DFT results

At the PBE level, Sr3ZrTi2O9 [P-3m1] (remark: doubtful: it includes the strain energy of another functional's geometry) shows an E_form of -3.15 eV atom⁻¹.
According to PBE, PrFe6In6 [Immm] has an E_form of 0.00 eV atom⁻¹.
At the LDA level, Ga7N2As5 [R3m] shows an E_form of -0.24 eV atom⁻¹.
According to PBE, FeAu7 [Im-3m] has an E_form of 0.13 eV atom⁻¹.
According to PBE+D3, 3C-silicon carbide [F-43m] has an E_form of -0.27 eV atom⁻¹. When it is measured, the formation enthalpy is -73.1 kJ/mol (give or take 0.033, at 298 K).
According to PBEsol, Ge2Sb2Se5 [Cm] has an E_form of -0.22 eV atom⁻¹.
According to PBEsol, HfZr2NbO8 [P-4m2] has an E_form of -3.29 eV atom⁻¹.
According to PBE+D3(BJ), Na2SnPbI6 [P4/mmm] (remark: doubtful: it includes the strain energy of another functional's geometry) has an E_form of -0.89 eV atom⁻¹.
According to LAK, In4AlAs5 [R3m] has an E_form of -0.46 eV atom⁻¹.
According to LDA, CdSiBi2 [P3m1] has an E_form of 0.35 eV atom⁻¹.
According to AM05, VTaSi2 [Pmm2] (remark: doubtful: it includes the strain energy of another functional's geometry) has an E_form of -0.41 eV atom⁻¹.
At the PBE level, TmMn2GeC [Cmcm] shows an E_form of -0.41 eV atom⁻¹.
At the PET-OMat-S (machine-learned potential) level, Ti3PtSi4 [Pm] shows an E_form of -0.59 eV atom⁻¹.
At the MS2 level, RbGeBr2I [P4/mmm] (remark: doubtful: it includes the strain energy of another functional's geometry) shows an E_form of -1.09 eV atom⁻¹.
According to PBE+D3(BJ), BiSbSeTe2 [P2_1/m] has an E_form of -0.22 eV atom⁻¹.
According to PBEsol, Co2NiSi6 [P-3m1] (remark: doubtful: it includes the strain energy of another functional's geometry) has an E_form of -0.53 eV atom⁻¹.